DFT results

compound & symmetry & system & theory & volume [Å³ per atom] & experimental value \\
\hline
Cd$_{2}$TeSe & Cm & - & PET-OMAD-S (machine-learned potential) & 31.1 & - \\
YAl2 & Fd-3m & - & PBEsol & 19.8 & - \\
rock-salt LaP & Fm$\bar{3}$m & - & PBEsol & 26.7 & volume 27.18 Å³/atom (diffraction) \\
cooperite (PtS) & - & (001)-plane biaxial strain: -3% & PBEsol & 17.6 & unstrained PtS (P42/mmc): volume 18.36 Å³/atom (diffraction) \\
Sr$_{4}$SO$_{3}$ & Pm$\bar{3}$m & - & PBE & 20.7 & - \\
CuAu-I GaAlAs$_{2}$ & - & (110)-plane biaxial strain: -1.2% & PBEsol & 22.7 & - \\
chalcopyrite AlGaN$_{2}$ & - & - & PET-OMAD-S (machine-learned potential) & 10.9 & - \\
SiSn & P6$_{3}$mc & (0001)-plane biaxial strain: +1.5% & LDA & 26.5 & - \\